Computed values

At the HSE06 level, monoclinic Ga2O3 shows a calculated widest gap near the Fermi level of 4.200 eV and a calculated gap between filled and empty levels of 4.200 eV. Experiment gives it a band gap of 4.9 eV (direct).
At the PBEsol level, a Br-for-Cl substitution in Sb4O5Cl2 in P2_1/c, monoclinic (1 in every 8 substituted) shows a calculated widest gap near the Fermi level of 2.504 eV and a calculated gap between filled and empty levels of 2.504 eV. In experiments on undoped Sb4O5Cl2 (P21/c), the band gap is 3.4 eV (powder, UV-vis absorption edge).
According to PBEsol, a neutral P vacancy in Cu3Na2RbP2 in R-3m, rhombohedral (32-atom simulation cell) has a calculated widest gap near the Fermi level of 0.569 eV and a calculated gap between filled and empty levels of 0.000 eV.
At the CAM-B3LYP level, VAg3Te4 in P-43m, cubic shows a calculated widest gap near the Fermi level of 3.697 eV and a calculated gap between filled and empty levels of 3.697 eV.
At the DD-PBE0 level, LiSnBr3 in R3c shows a calculated widest gap near the Fermi level of 4.601 eV and a calculated gap between filled and empty levels of 4.601 eV.
At the DD-r2SCANH level, Ga2In2P3As in Cm, monoclinic shows a calculated widest gap near the Fermi level of 1.385 eV and a calculated gap between filled and empty levels of 1.385 eV.
According to HSEsol, a neutral Cd vacancy in Zn2CdMgO4 in R3m, rhombohedral (32-atom simulation cell) (remark: doubtful) has a calculated widest gap near the Fermi level of 0.995 eV.
According to LDA, a Se-for-As substitution (site 2 of 2) in Ga7P3As4 in R3, rhombohedral (1 in every 8 substituted) has a calculated widest gap near the Fermi level of 0.760 eV and a calculated gap between filled and empty levels of 0.000 eV.
According to DD-PBE0, a Pb-for-Zn substitution in B3 ZnO (Pb doping level: 3.7%) has a calculated widest gap near the Fermi level of 2.050 eV and a calculated gap between filled and empty levels of 2.050 eV. When undoped ZnO (zinc blende, F-43m) is measured, the band gap is 3.27 eV.
At the LDA level, ScAlN2 in P3m1 shows a calculated widest gap near the Fermi level of 2.973 eV and a calculated gap between filled and empty levels of 2.973 eV.
At the r2SCAN level, a Ba-for-Rb substitution in CuRbO in I4/mmm, tetragonal (1 in every 12 substituted) (remark: doubtful: the moment doesn't fit the electron count, so bands are partly filled on this k-mesh) shows a calculated widest gap near the Fermi level of 1.415 eV and a calculated gap between filled and empty levels of 0.000 eV.
At the GW (G0W0 from r2SCAN) level, a Se-for-Be substitution in orthorhombic BeSiN2 in Pna2_1, orthorhombic (1 in every 8 substituted) shows a calculated widest gap near the Fermi level of 3.320 eV and a calculated gap between filled and empty levels of 3.320 eV.
At the HSE06 level, InCsBr3 in I4/mmm, tetragonal shows a calculated widest gap near the Fermi level of 1.617 eV and a calculated gap between filled and empty levels of 1.617 eV.
According to DD-RSH-CAM, a neutral Sr vacancy (site 1 of 2) in InSr2NaBr6 in R3, rhombohedral (30-atom simulation cell) has a calculated widest gap near the Fermi level of 4.042 eV and a calculated gap between filled and empty levels of 4.042 eV.
At the HSE06 level, a S-for-Cl substitution in a sheet of WO2Cl2 (S doping level: 25%) (remark: doubtful) shows a calculated widest gap near the Fermi level of 1.315 eV.
At the HSE06 level, a neutral As-on-Ga antisite (site 4 of 6) in Ga3P2As in P3m1 (48-atom cell) shows a calculated widest gap near the Fermi level of 0.519 eV and a calculated gap between filled and empty levels of 0.519 eV.
According to PBEsol, a Ga-for-Ge substitution (site 1 of 3) in triclinic CaGe2O5 (1 in every 8 substituted) has a calculated widest gap near the Fermi level of 2.767 eV and a calculated gap between filled and empty levels of 0.000 eV.
According to HSE06, a P-for-O substitution (4-fold site) in Sc2Sr3O5Te in P4/mmm, tetragonal (P doping level: 10%) has a calculated widest gap near the Fermi level of 1.693 eV, a calculated gap between filled and empty levels of 0.000 eV, a net spin moment of the cell of 1 μB and a largest spin moment on one atom of 0.445 μB.
At the DD-r2SCANH level, a Co-for-Ga substitution in GaRb3F6 in P-1, triclinic (1 in every 4 substituted) (remark: doubtful) shows a calculated widest gap near the Fermi level of 9.593 eV.
At the r2SCAN+D3(BJ) level, a C-for-S substitution (site 3 of 6) in HP2-SiS2 in P2_1/c, monoclinic (1 in every 24 substituted) shows a calculated widest gap near the Fermi level of 2.093 eV and a calculated gap between filled and empty levels of 2.093 eV.
At the PBEsol level, an In-for-Ni substitution in spinel Ni2GeO4 (1 in every 8 substituted) shows a calculated widest gap near the Fermi level of 0.518 eV and a calculated gap between filled and empty levels of 0.000 eV.
According to HSE06, an Ag-for-Ta substitution in M'-type TaYO4 (1 in every 4 substituted) has a calculated widest gap near the Fermi level of 3.051 eV and a calculated gap between filled and empty levels of 2.186 eV. Experimentally, TaYO4 (P2/c) has an optical gap of 5.1 eV (at an unstated temperature, from absorption and luminescence, on a powder).
At the DSH level, KCdN3O6 in R3 shows a calculated widest gap near the Fermi level of 7.018 eV and a calculated gap between filled and empty levels of 7.018 eV.
According to DD-RSH-CAM, c-Zr3N4 in I-43d, cubic has a calculated widest gap near the Fermi level of 1.547 eV and a calculated gap between filled and empty levels of 1.547 eV. When it is measured, the band gap is 1.6 eV (cubic (c-Zr3N4)).
At the PBEsol+SOC level, WO3 in Pm-3m shows a calculated widest gap near the Fermi level of 0.259 eV and a calculated gap between filled and empty levels of 0.259 eV. Experimentally, WO3 (γ, monoclinic I) has a band gap of 2.6 eV (298 K).
At the LDA level, ZrSr2GeO6 in Fm-3m, cubic shows a calculated widest gap near the Fermi level of 4.207 eV and a calculated gap between filled and empty levels of 4.207 eV.
At the r2SCAN+D3(BJ) level, Sn3Ca4GeN8 in R-3m, rhombohedral shows a calculated widest gap near the Fermi level of 1.874 eV and a calculated gap between filled and empty levels of 1.874 eV.
At the DD-RSH-CAM level, In3Sc2YN6 in Pmm2, orthorhombic shows a calculated widest gap near the Fermi level of 2.364 eV and a calculated gap between filled and empty levels of 2.364 eV.
At the LDA level, CaIrO3-type MgSiO3 shows a calculated widest gap near the Fermi level of 5.069 eV and a calculated gap between filled and empty levels of 5.069 eV. In experiments on MgSiO3 (enstatite, Pbca), the band gap is 8.8 eV (300 K, normal-incidence specular reflectance).
According to N12, Fr2AsCl5 in I4mm, tetragonal has a calculated widest gap near the Fermi level of 3.411 eV and a calculated gap between filled and empty levels of 3.411 eV.
According to evGW0@r2SCAN, a neutral native Se interstitial in Zn7CdSeTe7 in P1, triclinic (32-atom simulation cell) has a calculated widest gap near the Fermi level of 1.671 eV and a calculated gap between filled and empty levels of 1.671 eV.
According to HSE06, a neutral native Co interstitial in Co2Na5S4Br in I4mm, tetragonal (36-atom simulation cell) (remark: doubtful) has a calculated widest gap near the Fermi level of 1.599 eV, a calculated gap between filled and empty levels of 1.599 eV, a net spin moment of the cell of 1 μB and a largest spin moment on one atom of 2.433 μB.